Simulation summary

| Crystal | Symmetry | System | measured | Method | Result |
|---|---|---|---|---|---|
| cubic perovskite cesium cadmium fluoride | - | +3% (111) biaxial strain, out-of-plane dimension fixed | - | DFT-r2SCAN | energy relative to the unstrained cell 12.19 meV/atom; mean in-plane stress, positive in tension 3.792 GPa |
| Fe3CoMn3 | Cm | - | - | PET-OMat-S (machine-learned potential) | lowest optical phonon at the zone centre (negative if imaginary) 148.6 cm⁻¹ |
| PbSi2Ge3 | Cm | under biaxial strain of +1.5% in the (100) plane | - | DFT-PBE | volume 26 Å³/atom |
| LaZn5 | P6/mmm | in the unit cell of ErZn5 | - | DFT-PBE | theoretical band gap 0.0 eV |
| Mg2CdZn2Te5 | Imm2 | +1.5% (010) biaxial strain, out-of-plane dimension fixed | - | DFT-r2SCAN | mean distance to the nearest neighbour 2.756 Å; shortest distance from Te to its first shell of neighbours 2.695 Å; longest distance from Te to its first shell of neighbours 2.852 Å |
| LaScO3 (lanthanum scandate) | P3m1 | P = 4.5 GPa | LaScO3 (Pnma) at ambient pressure: volume 13.31 Å³/atom (diffraction) | DFT-PBEsol | volume 13 Å³/atom |
| ordered Ge0.5Si2.5N4 | Pm | - | - | DFT-PBEsol | theoretical band gap 3.8 eV |
| InS (indium monosulfide) | - | nanosheet | - | DFT-PBEsol | mean electron effective mass 0.39 m_e |